RbFe₂F₆ (space group #131), transition: Néel by r2SCAN+U fit to orders → Curie-Weiss temperature by the fit to orders -327 K, magnon bandwidth by the fit to orders 38 meV, magnon speed by the fit to orders 13.1 km/s [lab value: RbFe2F6 (Pnma): Curie-Weiss temperature = -272 K (from the magnetic susceptibility, on a powder)]